Simulation summary

| crystal | symmetry | system | method | remark | result | measured |
|---|---|---|---|---|---|---|
| barium scandium zirconium nitride BaSc$_{11}$Zr$_4$N$_{16}$ | I4/mmm, no. 139 | - | DFT (r2SCAN) | - | formation energy -1.93 eV/atom | - |
| HgCd(SH)SCl | P2$_1$/m, no. 11 | - | HSE06+D3 | - | net magnetic moment μ 0.00 μB/atom | - |
| copper magnesium indium telluride CuMg$_2$InTe$_4$ | I-4, no. 82 | - | the study of doping limits (r2SCAN+rVV10, against HSE06's band edges) | - | p-type doping limit above the VBM 0.52 eV; CBM energy minus n-type Fermi-level pinning energy 0.64 eV; min(n-type doping limit below CBM, p-type doping limit above VBM) 0.52 eV | - |
| beryllium carbide | Fm-3m, no. 225 | - | hybrid DFT (HSE06) | - | valence-band N$_v$*K* at the HSE06 level 5.4; HSE06 hole effective mass along the lightest direction 0.44 m₀; HSE06 hole effective mass along the heaviest direction 0.44 m₀; minimum same-k energy spacing between the topmost valence band and the next near the valence band maximum in HSE06 0.00 eV; assured hole Fermi surface complexity factor (HSE06) 5.4; assured valence-band density of states effective mass at the HSE06 level 1.33 m₀ | - |
| calcium cadmium oxide Ca$_4$CdO$_5$ | I4/m, no. 87 | - | DFT (r2SCAN) | - | atomic volume 13.6 Å3/atom | - |
| CuAsTe | Pbcn | (100) surface | DFT (r2SCAN) | - | ΔE_H* (r2SCAN) 0.84 eV | - |
| BeSiAs$_2$ | Pna2$_1$, no. 33 | - | r2SCANh | - | calculated min. direct gap 1.89 eV; calculated electronic band gap E$_g$ with SOC included 1.56 eV; crystallographic density D$_x$ 4.12 g/cm^3 | - |
| scandium titanium nitride Sc$_9$Ti$_3$N$_{13}$ | R3, no. 146 | neutral vacancy on the N sublattice (VN) | DFT (r2SCAN) | - | total magnetic moment difference (cell with one vacancy minus perfect cell) 0.97 μB | - |
| A15 niobium-germanium | Pm-3n, no. 223 | - | DFT (r2SCAN) | - | formation energy of the most stable exchange antisite pair 0.58 eV | - |
| intermetallic Co$_3$Ni$_4$Ga$_5$ | Pmm2, no. 25 | neutral vacancy on the Co sublattice (VCo) | DFT (r2SCAN) | - | total magnetic moment difference (cell with one vacancy minus perfect cell) -1.91 μB | - |
| SrCeGd11Cu3O24 | P-1 | (001) surface | DFT (r2SCAN) | may be polar | surface energy σ 1.04 J/m^2 | - |
| MgZn$_3$TeS$_3$ | P3m1, no. 156 | - | r2SCAN+rVV10 | - | atomic volume 22.3 Å3/atom | - |
| La$_4$Si$_2$PO$_8$Cl | P2$_1$, no. 4 | (100) facet | r2SCAN+rVV10 | - | electron affinity E$_{ea}$ calculated with a semilocal XC functional 0.59 eV; ionisation energy I at the semilocal level 2.88 eV | - |
| Mn2Fe3Al4 | P-3m1 | - | DFT (r2SCAN) | - | net magnetic moment μ 1.49 μB/atom | - |
| Ra$_2$Ba$_2$O(O$_2$)$_3$ | P2/m, no. 10 | - | r2SCAN+rVV10 | - | crystallographic density D$_x$ 6.98 g/cm^3; energy above the convex hull of competing phases 15 meV per atom; energy of cohesion 4.73 eV/atom | - |
| iridium tin arsenide IrSnAs | Pmn2$_1$, no. 31 | neutral vacancy on the Sn sublattice (VSn), Sn-rich limit | r2SCAN+rVV10 | - | ΔE$_f$ 2.85 eV | - |
| CeBiHf6Si8O32 | I-4 | - | DFT (r2SCAN) | - | crystallographic density D$_x$ 6.66 g/cm^3 | - |
| wolframite-type gallium tantalate | P2/c, no. 13 | - | DFT (r2SCAN) | - | net magnetic moment μ 0.00 μB/atom | - |
| ArXe$_{35}$ | P-6m2, no. 187 | (21-31) facet | r2SCAN+rVV10 | - | surface energy σ 0.07 J/m^2 | - |
| MgNb$_{12}$InSi$_4$C$_6$ | P-6, no. 174 | - | DFT (r2SCAN) | - | atomic volume 14.5 Å3/atom | - |
| GeSeCl$_2$ | Pna2$_1$, no. 33 | - | hybrid DFT (HSE06) | - | formation energy -0.77 eV/atom | - |
| Ba3Pd2 | P63/mmc | (0001) surface | DFT (r2SCAN) | - | surface energy σ 0.22 J/m^2 | - |
| vanadium monosulfide | P6$_3$/mmc, no. 194 | neutral vacancy on the vanadium sublattice (v$_\text{V}$) | DFT (r2SCAN) | - | total magnetic moment difference (cell with one vacancy minus perfect cell) 1.55 μB | - |
| claudetite II (arsenic trioxide) | - | - | DFT (r2SCAN) | - | atomic volume 16.3 Å3/atom | volume = 15.30 Å³/atom (diffraction) |